crystal & symmetry & system & measured & method & remark & result \\
\hline
rynersonite (CaTa$_2$O$_6$) & - & - & - & r2SCAN+rVV10 & - & E$_{form}$ -3.33 eV atom⁻¹ \\
orthorhombic SiS2 & Ibam & - & a = 5.564 Å (structure determination, on the paper's own axes) & RPBE & it relaxed far from the starting structure & a-axis lattice constant 6.958 Å; cell parameter along the b axis 12.339 Å; unit-cell edge length c 5.627 Å \\
spinel CuRh$_2$S$_4$ & - & - & a = 9.791 Å (diffraction) & MS2 & - & a-axis lattice constant 9.816 Å \\
CdI2-type GeI$_2$ & P$\bar{3}$m1 & on the r2SCAN+rVV10 structure & band gap 2.59 eV (optical measurement) & LC-ωPBE & - & calculated bandgap 6.88 eV \\
GdAg2 & I4/mmm & - & volume 21.84 Å³/atom (diffraction) & PBEsol & - & mean atomic volume 21.0 Å³/atom \\
orthorhombic Zn$_2$PN$_3$ & Cmc2$_1$ & - & a = 9.418, b = 5.44, c = 4.948 Å (powder X-ray diffraction, on the paper's own axes) & r2SCAN-L & - & a-axis lattice constant 9.349 Å; cell parameter along the b axis 5.465 Å; unit-cell edge length c 4.952 Å \\
monoclinic K$_2$SiO$_3$ & P2$_1$/c & - & K2SiO3 (orthorhombic): formation enthalpy -1589.9 kJ/mol (298 K) & r2SCANh & - & E$_{form}$ -2.54 eV atom⁻¹ \\
Ta$_4$AlC$_3$ MAX phase & - & - & - & revTPSS & - & elastic modulus C$_{33}$ 393 GPa; elastic modulus C$_{44}$ 187 GPa; elastic modulus C$_{66}$ 154 GPa \\
monoclinic Mg$_7$Si$_4$O$_{14}$(OH)$_2$ & C2 & - & - & revPBE & - & a-axis lattice constant 10.436 Å; cell parameter along the b axis 11.827 Å; unit-cell edge length c 5.767 Å; unit-cell angle β 126.40 deg \\
orthorhombic LaAu & Pnma & - & - & optB88-vdW & - & mean atomic volume 27.6 Å³/atom \\
monazite EuPO$_4$ & - & - & - & vdW-DF-cx & - & magnetic moment per atom 1.00 Bohr magnetons per atom \\
monoclinic BaGa$_2$Si$_2$O$_8$ & C2/c & - & BaGa2Si2O8 (phase not stated): static permittivity 7.6 (ceramic, at microwave frequency) & B3LYP & - & static dielectric constant 7.9 \\
monoclinic Rb$_3$Nb$_2$AsSe$_{11}$ & Cc & - & - & B3LYP & - & a-axis lattice constant 15.762 Å; cell parameter along the b axis 14.258 Å; unit-cell edge length c 10.501 Å; unit-cell angle β 98.35 deg \\
sphene (CaTiSiO$_5$) & C2/c & - & - & r2SCANh & - & polycrystalline shear modulus G 77.9 GPa; Young's modulus of a randomly oriented polycrystal 197 GPa; Poisson's ratio of a randomly oriented polycrystal 0.265; elastic modulus C$_{11}$ 213 GPa; elastic modulus C$_{12}$ 82.5 GPa; elastic modulus C$_{13}$ 67.3 GPa \\
monoclinic ZrO2 & P21/c & - & volume 11.88 Å³/atom (diffraction) & PBE0 & - & mean atomic volume 11.7 Å³/atom \\
FeSi-type MnSi & - & - & volume 11.84 Å³/atom (diffraction) & BEEF-vdW & - & mean atomic volume 11.5 Å³/atom \\
hexagonal YAuGe & P6$_3$mc & - & Debye temperature 289 K (calorimetric, T^3 term of the low-temperature specific heat) & B3LYP & - & Debye temperature T$_D$ 262 K \\
AlB2-type MgB$_2$ & - & - & volume 9.68 Å³/atom (diffraction) & optB88-vdW & - & mean atomic volume 9.6 Å³/atom \\
orthorhombic BaNiF$_4$ & Cmc2$_1$ & - & - & LDA & - & E$_{form}$ -2.97 eV atom⁻¹ \\
Zn2P2S6 & C2/m & on the r2SCAN+rVV10 structure & band gap 3.5 eV & r2SCANh & - & calculated bandgap 3.19 eV \\
geikielite (MgTiO3) & R-3 & - & bulk modulus 161 GPa (single crystal, high-pressure single-crystal X-ray diffraction) & AM05, under hydrostatic pressure & - & bulk modulus 166 GPa \\
Cs$_3$Bi$_2$Br$_9$ perovskite & - & on the r2SCAN+rVV10 structure & band gap 2.5 eV & r2SCAN0 & - & calculated minimum direct band gap 4.02 eV \\
antifluorite Li$_2$Se & - & - & formation enthalpy -442.3 kJ/mol (calorimetry) & vdW-DF-cx & - & E$_{form}$ -1.27 eV atom⁻¹ \\
kesterite Cu$_2$ZnGeSe$_4$ & - & - & band gap 1.38 eV (powder, diffuse reflectance) & HSE06 & - & calculated bandgap 1.16 eV \\